{"formula": "TiAgAl2", "sg": "P-6m2", "xc": "r2SCAN", "remark": "doubtful", "Drude plasma energy (along c) [eV]": 2.179}
{"formula": "Ru2PtNi", "sg": "P-6m2", "xc": "PET-OMAD-S (machine-learned potential)", "elastic constant C44 [GPa]": 93.61, "Poisson's ratio (Hill average)": 0.330, "longitudinal speed of sound in a polycrystal [km/s]": 5.463, "transverse speed of sound in a polycrystal [km/s]": 2.752, "elastic Debye temperature [K]": 389.4}
{"formula": "Al3NP2", "sg": "P3m1", "xc": "r2SCAN", "hole mass (harmonic mean over directions) [m_e]": 0.397}
{"formula": "NaSbTe2", "sg": "R-3m", "xc": "rSCAN", "calculated band gap [eV]": 0.94, "measured": "NaSbTe2 (alloy, Fm-3m): band gap 0.47 eV"}
{"formula": "CsCl-type MgPd", "sg": "Pm-3m", "case": "+2% biaxial strain in the (001) plane, other dimensions held", "xc": "LDA", "remark": "doubtful", "mean Fermi velocity [10⁵ m/s]": 6.316}
{"formula": "Mo3Al5", "sg": "P4/mmm", "xc": "LDA", "volume [Å³/atom]": 14.7}
{"formula": "zincblende AgI", "xc": "PBE", "longitudinal speed of sound in a polycrystal [km/s]": 2.532, "transverse speed of sound in a polycrystal [km/s]": 1.068, "elastic Debye temperature [K]": 108.2, "measured": "longitudinal speed of sound 2.28 km/s (B3, polycrystal), transverse speed of sound 0.86 km/s (B3, polycrystal), Debye temperature 134 K (zincblende)"}
{"formula": "ZnSe", "case": "+1% uniaxial strain along [001]", "xc": "PBE", "calculated smallest direct gap [eV]": 1.054, "measured": "unstrained ZnSe (zincblende, F-43m): band gap 2.7 eV (298 K)"}
{"formula": "C15 TaV2", "sg": "Fd-3m", "case": "+1% biaxial strain in the (001) plane", "xc": "PET-OMAD-S (machine-learned potential)", "energy relative to the unstrained cell [meV/atom]": 1.987, "mean in-plane stress, positive in tension [GPa]": 2.153}
{"formula": "ZnOsO4", "sg": "P2/c", "xc": "r2SCAN", "density [g/cm³]": 8.140, "mean distance to the nearest neighbour [Å]": 1.904, "lattice constant a [Å]": 4.553, "lattice constant b [Å]": 5.617, "lattice constant c [Å]": 5.103, "β of the conventional cell [°]": 92.37}
{"formula": "NaN3", "sg": "C2/m", "xc": "HSEsol", "calculated band gap [eV]": 5.30}
{"formula": "SnSi5", "sg": "I-4m2", "case": "+3% biaxial strain in the (001) plane, other dimensions held", "xc": "r2SCAN", "energy relative to the unstrained cell [meV/atom]": 23.10, "mean in-plane stress, positive in tension [GPa]": 5.198}
{"formula": "K2S", "sg": "Fm-3m", "xc": "PBEsol", "mean electron effective mass [m_e]": 0.35}
{"formula": "tetragonal PbTiO3", "case": "-2% biaxial strain in the (001) plane", "xc": "GW (G0W0@LDA)", "calculated smallest direct gap [eV]": 4.341}
{"formula": "wurtzite ZnS", "case": "+2.25% biaxial strain in the (0001) plane", "xc": "PBEsol", "transverse speed of sound in a polycrystal [km/s]": 2.857, "elastic Debye temperature [K]": 351.1, "measured": "unstrained ZnS (F-43m): Debye temperature 339 K (calorimetric, low-temperature heat capacity); unstrained ZnS (sphalerite, F-43m): transverse speed of sound 2.56 km/s (mean value for mineral)"}
{"formula": "alpha-Ta2C", "sg": "P-3m1", "xc": "PET-OMAD-S (machine-learned potential)", "volume [Å³/atom]": 13.6, "measured": "volume 13.77 Å³/atom (293 K, diffraction)"}